DFT results

RuSe2 (Pa-3); PET-OMAD-S (machine-learned potential) (remark: without LO-TO splitting); highest phonon wavenumber at q = 0 (without LO–TO splitting): 271 cm^-1
MoWS2Te2 (P-6m2, no. 187), under biaxial strain of +1.6% in the (0001) plane, other dimensions fixed; r2SCAN+rVV10 (remark: without LO-TO splitting); highest phonon wavenumber at q = 0 (without LO–TO splitting): 425 cm^-1
cubic AlF3, +3% [001] uniaxial strain; GGA-PBE (remark: without LO-TO splitting); highest phonon wavenumber at q = 0 (without LO–TO splitting): 638 cm^-1
Pt7HfSi8 (Pm, no. 6); MACE-MPA-0 (machine-learned potential) (remark: without LO-TO splitting); highest phonon wavenumber at q = 0 (without LO–TO splitting): 378 cm^-1
InTi (P4/mmm, no. 123); WC (remark: without LO-TO splitting); highest phonon wavenumber at q = 0 (without LO–TO splitting): 242 cm^-1
SrBiSbO6 (P312), at 10 GPa; GGA-PBEsol (remark: without LO-TO splitting); highest phonon wavenumber at q = 0 (without LO–TO splitting): 676 cm^-1
rutile SnO2, +1% isotropic strain within the (110) plane; GGA-PBEsol (remark: without LO-TO splitting); highest phonon wavenumber at q = 0 (without LO–TO splitting): 721 cm^-1; vs experiment: unstrained SnO2 (rutile, P42/mnm): highest zone-centre phonon 777 cm⁻¹ (single crystal, B2g mode)
ordered Cd0.5Hg0.5S (P-4m2, no. 115), -0.75% isotropic strain within the (001) plane; GGA-PBE (remark: without LO-TO splitting); highest phonon wavenumber at q = 0 (without LO–TO splitting): 267 cm^-1
TiZr2Sn3O9 (Amm2, no. 38); GGA-PBEsol (remark: without LO-TO splitting); highest phonon wavenumber at q = 0 (without LO–TO splitting): 752 cm^-1
WPCl, two-dimensional crystal; GGA-PBE (remark: without LO-TO splitting); highest phonon wavenumber at q = 0 (without LO–TO splitting): 383 cm^-1
zinc-blende CdTe; r²SCAN (remark: without LO-TO splitting); highest phonon wavenumber at q = 0 (without LO–TO splitting): 136 cm^-1; vs experiment: highest zone-centre phonon 141 cm⁻¹ (Raman scattering)
α-Sn (Fd-3m), at 6 GPa; r²SCAN (remark: without LO-TO splitting); highest phonon wavenumber at q = 0 (without LO–TO splitting): 216 cm^-1; vs experiment: Sn (diamond cubic (alpha-Sn), Fd-3m): highest zone-centre phonon 198 cm⁻¹ (film, 300 K, Raman spectroscopy)
Li2La (P6/mmm, no. 191); GGA-PBEsol (remark: without LO-TO splitting); highest phonon wavenumber at q = 0 (without LO–TO splitting): 288 cm^-1
ordered Mg0.5Zn0.5O (P-4m2, no. 115); GGA-PBE (remark: without LO-TO splitting); highest phonon wavenumber at q = 0 (without LO–TO splitting): 517 cm^-1
BiTe (Fm-3m), +1.5% biaxial strain in the (110) plane, other dimensions held; LDA (remark: without LO-TO splitting); highest phonon wavenumber at q = 0 (without LO–TO splitting): 99 cm^-1; vs experiment: BiTe (P-3m1): highest zone-centre phonon 128 cm⁻¹ (film, Raman at room temperature)
FeV3 (Fm-3m, no. 225), with the lattice vectors of V3Mo; GGA-PBEsol (remark: without LO-TO splitting); highest phonon wavenumber at q = 0 (without LO–TO splitting): 256 cm^-1